Calculated properties

According to HSE06+D3(BJ), C<sub>14</sub>H<sub>10</sub>Al<sub>2</sub>Cl<sub>4</sub>O<sub>4</sub> (space group P-1) has a volume of 13 Å³ per atom. In experiments on it, the volume is 13.42 Å³/atom (100 K, diffraction).
At the MACE-MPA-0 (machine-learned potential) level, Rb<sub>2</sub>CdGeTe<sub>4</sub> (space group I-42m) shows a volume of 38 Å³ per atom.
At the PET-OMat-S (machine-learned potential) level, NaTlIn<sub>2</sub>ICl<sub>3</sub> (space group Pm) shows a volume of 33 Å³ per atom.
According to HSE06, BaBi2Al2O7 (space group R32) has a volume of 18 Å³ per atom.
According to PBEsol, Ta<sub>12</sub>RhAuSb<sub>2</sub> (space group Pmm2) (-0.8% biaxial strain in the (001) plane) has a volume of 17 Å³ per atom.
According to PBEsol, InSc<sub>2</sub>Ni (space group P4/mmm) has a volume of 18 Å³ per atom.
At the r²SCAN level, Pd<sub>3</sub>Cu<sub>3</sub>Sn<sub>2</sub> (space group Pmmm) shows a volume of 15 Å³ per atom.
At the HSE06 level, B2 NiHf (space group Pm-3m) shows a volume of 16 Å³ per atom.
At the PET-OMat-S (machine-learned potential) level, Y<sub>3</sub>Co<sub>2</sub>In<sub>4</sub> (space group P-6) shows a volume of 22 Å³ per atom.
According to r²SCAN, MgSc<sub>3</sub>S (space group Cmmm) has a volume of 23 Å³ per atom.
According to HSE06, Cs<sub>4</sub>Mg<sub>2</sub>Cd<sub>2</sub>Sb<sub>3</sub>P (space group Fmm2) (at 1.5 GPa) has a volume of 33 Å³ per atom.
According to PET-OMAD-S (machine-learned potential), PbSn<sub>2</sub>ZnTe<sub>4</sub> (space group Pmm2) has a volume of 30 Å³ per atom.
According to r2SCAN+D3(BJ)-ATM, C<sub>2</sub>H<sub>2</sub>BClF<sub>3</sub>N (space group P-1) (at 0.5 GPa) has a volume of 12 Å³ per atom. Experiment gives C2H2BClF3N (P-1) at ambient pressure a volume of 12.98 Å³/atom (173 K, diffraction).
At the PBEsol level, K<sub>4</sub>AuI<sub>2</sub>Cl (space group P-1) shows a volume of 38 Å³ per atom.
At the HSE06 level, Pb6SnO8 (space group Fm-3m) shows a volume of 18 Å³ per atom.
At the PBEsol level, TiCoGe (space group Pnma) shows a volume of 13 Å³ per atom.
According to r²SCAN, Cr3Te2Se2 (space group C2/m) (no spin) has a volume of 19 Å³ per atom.
At the AM05 level, face-centered cubic palladium (+1.5% biaxial strain in the (111) plane) shows a volume of 15 Å³ per atom. In the lab, unstrained Pd (Fm-3m) shows a volume of 14.75 Å³/atom (diffraction).
At the PBEsol level, CsTiSe2 (space group C2/c) (-1% biaxial strain in the (100) plane) shows a volume of 34 Å³ per atom.
At the PET-OMat-S (machine-learned potential) level, Mg<sub>2</sub>GaN (space group R-3m) shows a volume of 16 Å³ per atom.
According to r²SCAN, Ga3NAs2 (space group I-4m2) (+1.6% biaxial strain in the (001) plane) has a volume of 19 Å³ per atom.
According to rev-vdW-DF2, CdBi<sub>2</sub>S<sub>4</sub> (space group R-3m) (+0.75% uniaxial strain along [1-100]) has a volume of 24 Å³ per atom.
According to PBEsol, CdGeTeO<sub>6</sub> (space group P-31c) has a volume of 12 Å³ per atom.
According to r²SCAN, CuGe<sub>2</sub>As<sub>3</sub> (space group Imm2) has a volume of 22 Å³ per atom.